Calculated properties

Crystal & Space group & System & Theory & Remark & Result & experimental value \\
\hline
WSnS4 & No. 8 & cell parameters taken from WSnSe4 & HSE12+SOC & - & DOS within ~0.2 eV of E_F 0.159 states/eV per atom & - \\
BaZrTiO5 & C2/c & - & MACE-MPA-0 (machine-learned potential) & - & E_f -3.34 eV per atom & - \\
PtTi4Al5 & No. 83 & +2.4% strain along the [001] axis, no transverse cell relaxation & hybrid DFT (HSE06) & - & DOS within ~0.2 eV of E_F 0.358 states/eV per atom & - \\
K2HgCl4 & No. 12 & - & DD-RSH-CAM & - & computed E_gap 5.45 eV & - \\
Fe2O3 & No. 206 & - & MACE-MPA-0 (machine-learned potential) & - & average volume per atom 11.2 Å3/atom & Fe2O3 (R-3c): volume = 10.06 Å³/atom (diffraction) \\
MnRu5Si4 & P4/mmm & - & DFT (PBEsol) & not the ground state; without LO-TO splitting & highest-frequency Γ mode without LO–TO splitting 464 cm^-1 & - \\
CdGeN2 & R-3m & - & DFT (r2SCAN) & - & density 5.392 g/cm3; mean nearest-neighbor separation 1.869 Å; unit-cell edge length a 3.660 Å; c-axis length 16.97 Å; ⟨d_NN⟩ (Cd site, 6-fold coordination) 2.399 Å & - \\
Au2Sb3 & No. 194 & cell parameters taken from Au2Bi3 & DFT (PBEsol) & - & mean nearest-neighbor separation 2.944 Å; first-shell ⟨d⟩ at the Sb site 3.005 Å & - \\
C3H12AlN & R3m & +3.6% biaxial strain in the (11-20) plane & r²SCAN+D3(BJ) & - & strain energy 0.760 meV atom⁻¹; average of the two in-plane principal stresses (tension taken as positive) 0.332 GPa & - \\
MnAl & Pm-3m & - & LDA (VWN) & - & DOS within ~0.2 eV of E_F 1.093 states/eV per atom; mean Fermi speed 2.648 10⁵ m/s; spin polarisation in the vicinity of the Fermi level -82.82 %; maximum spin magnetic moment on a single atom 1.784 μB & MnAl (τ, P4/mmm): ordered moment = 1.94 μB (for Mn) \\
GaBN2 & Pmma & - & MACE-MPA-0 (machine-learned potential) & doubtful: it includes the strain energy of another functional's geometry & E_f -0.48 eV per atom & - \\
CoCu5 & No. 65 & at 5 GPa & DFT (r2SCAN) & - & average volume per atom 11.2 Å3/atom & - \\